Calculated properties

CsRbNa$_{2}$ZrTiO$_{6}$ in Amm2, No. 38
functional: r2SCAN meta-GGA
max. Γ phonon freq. (computed cell): 785.4 cm^-1
alloy formation enthalpy from the Amm2 parent compounds CsRbNa$_{2}$Ti$_{2}$O$_{6}$ and CsRbNa$_{2}$Zr$_{2}$O$_{6}$: 6.862 meV atom⁻¹

Cr$_{4}$Ru in I4/m, No. 87
functional: DFT (PBEsol)
remark: without LO-TO splitting
ω$_{max}$(Γ): 308 cm^-1

HfZr$_{2}$TiO$_{8}$ in P-42m, No. 111, ε$_{biax}$ = +1% in the (100) plane, all other strains zero
functional: DFT (PBEsol)
static k value: 32.2

MoBiAs in C2/m, No. 12
functional: r2SCAN+SOC
ΔH$_{f}$: 0.16 eV atom⁻¹

Nb$_{2}$TaMo$_{2}$ in I4/mmm, No. 139
functional: LAK
mean atomic volume: 17.8 A^3/atom

antiperovskite Gd$_{3}$AlC
functional: optB88-vdW+U+SOC
net spin moment: 4.23 μ_B/atom

K2SrOsO6 in Fm-3m
functional: r2SCAN+D3(BJ)
ΔH$_{f}$: -1.87 eV atom⁻¹

NaLuSe$_{2}$ in R-3m, No. 166
functional: HSE06 hybrid DFT
remark: without LO-TO splitting
ω$_{max}$(Γ): 189 cm^-1

La$_{2}$PtGa in Amm2, No. 38
functional: OFR2
electronic density of states near the Fermi level (within about 0.2 eV): 1.021 states/eV per atom
Fermi-surface average of v$_{F}$: 2.733 10⁵ m/s

Fe$_{5}$Ni in P4/mmm, No. 123, uniaxial strain ε = +3% along [001]
functional: DFT (PBEsol)
remark: not the ground state
mean atomic volume: 11.2 A^3/atom

NaSbS$_{3}$ in Cmc2$_{1}$, No. 36
functional: HSE06+D3(BJ)
remark: doubtful
calculated lowest direct bandgap: 0.558 eV

GeSiC in P3m1
functional: r2SCAN meta-GGA
electronic density of states near the Fermi level (within about 0.2 eV): 0.173 states/eV per atom

AlGa$_{3}$S$_{2}$Te$_{4}$ in P1, No. 1
functional: DD-RSH-CAM
calculated energy gap: 2.76 eV

Ba$_{3}$SrAg$_{4}$Se$_{6}$ in Cm, No. 8, -0.5% (100) biaxial strain
functional: PET-OMat-S (machine-learned potential)
mean atomic volume: 28.4 A^3/atom

W3Ir in Pm-3n, on the lattice of Cr3Ir
functional: DFT (PBEsol)
electronic density of states near the Fermi level (within about 0.2 eV): 0.695 states/eV per atom

TaInO2 in R-3m
functional: DFT-LDA
mean atomic volume: 13.8 A^3/atom

cobalt distannide in I4/mcm, No. 140, uniaxial strain ε = -3% along [110]
functional: HSE06 hybrid DFT
mean atomic volume: 17.4 A^3/atom
observed: unstrained CoSn2 (I4/mcm): volume 18.42 Å³/atom (diffraction)

KAg$_{3}$ZrSe$_{4}$ in P-43m, No. 215, ε = +1.6% along [110], all other strain components zero
functional: PET-OMat-S (machine-learned potential)
remark: without LO-TO splitting
ω$_{max}$(Γ): 271 cm^-1

In$_{4}$GaAl$_{3}$As$_{8}$ in I-4m2, No. 119
functional: DFT (PBEsol)
polycrystalline transverse sound velocity: 2.559 km s⁻¹
elastic Debye temperature θ$_{D}$: 289.1 K

fcc platinum, uniaxial strain ε = +3% along [001]
functional: r2SCAN meta-GGA
crystallographic density D$_{x}$: 21.06 g cm⁻³
mean distance to the closest neighbouring atom: 2.754 Å
min. Pt–1NN distance: 2.754 Å
first-shell Pt bond distance (max.): 2.812 Å
mean transverse normal strain: -1.154 %
observed: unstrained Pt (cubic, Fm-3m): density 21.45 g/cm³ (293 K)

8H-ZnS in P63mc, -3.6% biaxial strain in the (10-10) plane, other dimensions held
functional: DFT-LDA
calculated energy gap: 2.11 eV
observed: unstrained ZnS (8H, P63mc): band gap 3.83 eV

hcp cobalt metal, ε = +2% along [1-100], all other strain components zero
functional: r2SCAN meta-GGA
electronic density of states near the Fermi level (within about 0.2 eV): 0.785 states/eV per atom
spin polarization ratio near the Fermi energy: -67.85 %
highest spin magnetic moment among all atomic sites: 1.854 Bohr magnetons
strain energy E$_{s}$: 4.102 meV atom⁻¹
uniaxial stress (+ tensile, − compressive): 5.885 GPa
observed: unstrained Co (P63/mmc): ordered moment 1.72 μB (for Co, 0 K, neutron diffraction)

ScZrRuIr in F-43m, No. 216
functional: r2SCAN+rVV10
ΔH$_{f}$: -0.93 eV atom⁻¹

Ir5Ni in P4/mmm, -1% biaxial strain in the (110) plane
functional: HSE06 hybrid DFT
remark: without LO-TO splitting
ω$_{max}$(Γ): 284 cm^-1

RuCo$_{2}$GeSi$_{2}$ in P4mm, No. 99
functional: DFT (PBEsol)
stiffness matrix element C13: 185.3 GPa
stiffness matrix element C33: 194.0 GPa
stiffness matrix element C44: 63.97 GPa
highest spin magnetic moment among all atomic sites: 0.568 Bohr magnetons
Poisson's ratio ν$_{H}$ in the Hill approximation: 0.387
longitudinal sound speed in the polycrystalline material: 5.707 km s⁻¹

Li$_{2}$PdO$_{3}$ in C2/m, No. 12
functional: r2SCAN+D3(BJ)-ATM
calculated energy gap: 1.88 eV
observed: band gap 2.29 eV (UV-vis diffuse reflectance)

ordered AlAs$_{0.4}$Sb$_{0.6}$ in I-4m2, No. 119, using the Ga$_{5}$As$_{2}$Sb$_{3}$ cell parameters
functional: r2SCAN meta-GGA
mean distance to the closest neighbouring atom: 2.564 Å
mean distance between the aluminum site and the 4 closest atoms: 2.578 Å

Li4CuAsBrCl in Imm2
functional: DFT-LDA
m$_{e}$*: 0.56 mₑ

CaAgSeCl in R-3m, No. 166
functional: DD-PBE0
calculated energy gap: 3.05 eV

CuAl$_{3}$As$_{2}$S$_{2}$ in P-4m2, No. 115
functional: DFT-LDA
calculated energy gap: 1.21 eV

scandium sesquiselenide in Immm, No. 71
functional: r2SCAN meta-GGA
mean atomic volume: 24.5 A^3/atom

L12 ZrPt$_{3}$
functional: r2SCAN meta-GGA
remark: without LO-TO splitting
ω$_{max}$(Γ): 171 cm^-1